Simulation summary

| Compound | Symmetry | Case | Method | Remark | Result | lab value |
|---|---|---|---|---|---|---|
| rhombohedral Y2TeS | R3m, No. 160 | - | DFT-LDA | - | lowest optical-branch frequency at the BZ center (negative for an imaginary mode) 132.2 cm^-1 | - |
| monoclinic RbCsSb2F8 | C2, No. 5 | - | GGA-PBEsol | doubtful | directional harmonic mean hole mass ⟨1/m_h*⟩⁻¹ 6.557 m_0 | - |
| tetragonal In2Sc3N5 | I4/mmm, No. 139 | - | GGA-PBEsol | - | directional harmonic mean hole mass ⟨1/m_h*⟩⁻¹ 0.525 m_0; Hill shear modulus 127.1 GPa; Young's modulus (Voigt–Reuss–Hill average) 313.9 GPa; second-order elastic constant C11 391.8 GPa; second-order elastic constant C12 84.14 GPa | - |
| tetragonal Cu4Ni | I4/m, No. 87 | -1.2% (001) biaxial strain | HSE | - | DOS within ~0.2 eV of E_F 0.291 states/eV per atom; strain energy 1.631 meV atom⁻¹; direction-averaged in-plane stress σ_ip (positive for tension) -1.980 GPa | - |
| rhombohedral AuNi4 | R-3m, No. 166 | pressure: 8 GPa | CHGNet 0.3.0 (machine-learned potential) | without LO-TO splitting | highest optical phonon frequency at Γ 291 cm^-1 | - |
| hexagonal NiRu5 | P-6m2, No. 187 | pressure: 5 GPa | r2SCAN+rVV10 | - | DOS within ~0.2 eV of E_F 0.890 states/eV per atom | - |
| rhombohedral Sc2SbSe | R-3m, No. 166 | - | HSE | - | formation energy per atom -1.44 eV per atom | - |
| tetragonal CuZr2Hf | P4/mmm, No. 123 | -0.8% (001) biaxial strain | HSE | - | calculated E_gap 0.00 eV | - |
| tetragonal Li3BrI2 | I4/mmm, No. 139 | - | evGW0@PBEsol | - | calculated E_gap 6.06 eV | - |
| hexagonal Ni3Pt3Ge2Si | P-62m, No. 189 | - | GGA-PBEsol | - | intrinsic resistivity at 300 K 24.0 uOhm cm | - |
| tetragonal InSe | I4/mcm, No. 140 | - | N12 | - | formation energy per atom -0.37 eV per atom | InSe (R3m): formation enthalpy -118 kJ/mol (at 298 K) |
| tetragonal BiNi6V | P4/mmm, No. 123 | -3% (001) biaxial strain | GGA-PBEsol | - | lowest optical-branch frequency at the BZ center (negative for an imaginary mode) -59.73 cm^-1 | - |
| V2N | Pnnm | - | HSE | - | lowest optical-branch frequency at the BZ center (negative for an imaginary mode) 210.7 cm^-1 | - |
| trigonal Mg2Ag2Sr3P4 | P-3m1, No. 164 | -2% (10-10) biaxial strain | HSE | - | volume per atom 22.7 A^3/atom | - |
| trigonal AuRu | P-3m1, No. 164 | - | PET-OMAD-S (machine-learned potential) | - | formation energy per atom 0.18 eV per atom | - |
| cubic Ta2LiKO6 | Fm-3m, No. 225 | - | BLYP | doubtful | directional harmonic mean hole mass ⟨1/m_h*⟩⁻¹ 1.663 m_0 | - |